Hf2Ga6C in Fm-3m, cubic; GGA-PBEsol; calculated band gap 0.00 eV
ZrTi2TaSi8 in Pmm2, orthorhombic; rSCAN; calculated band gap 0.00 eV
2H-WSe2 in P63/mmc, hexagonal, ε_biax = +3% in the (0001) plane, all other strains zero; PBE+D3(BJ); calculated band gap 0.85 eV; vs measured: unstrained WSe2 (2H, P63/mmc): band gap = 1.2 eV (bulk, indirect)
Mg4HfSiO8 in C2/m, monoclinic, under 16 GPa; GLLB-SC; calculated band gap 7.03 eV
SrCaZr2O6 in P4/mmm, tetragonal; PBE0@PBE; calculated band gap 5.93 eV
Ag5CdSn2 in Pmm2, orthorhombic; GGA-PBE; calculated band gap 0.00 eV
Ca4PtO6 in R-3c, rhombohedral, fixed Sr4PtO6 cell; HSE06@PBE; calculated band gap 3.86 eV
cubic perovskite BaGeO3, initial structure: C2/m; GGA-PBEsol; calculated band gap 0.00 eV
Ge3SSeTe in Cm, monoclinic, +1.6% uniaxial deformation along [001]; HSE06@PBE; calculated band gap 0.27 eV
InGaN2 in P3m1, -0.75% biaxial strain in the (0001) plane; HSE06@PBE; calculated band gap 1.48 eV; vs measured: In0.5Ga0.5N (alloy, wurtzite, P63mc): band gap = 1.75 eV (film, 295 K, optical absorption)
Ru3Ir2Co in P-3m1, trigonal, +1.5% uniaxial deformation along [0001]; PW91; calculated band gap 0.00 eV
Sb4Se5S, sheet, +0.8% uniaxial strain in its plane, at right angles to a shortest lattice vector; r²SCAN; calculated band gap 1.28 eV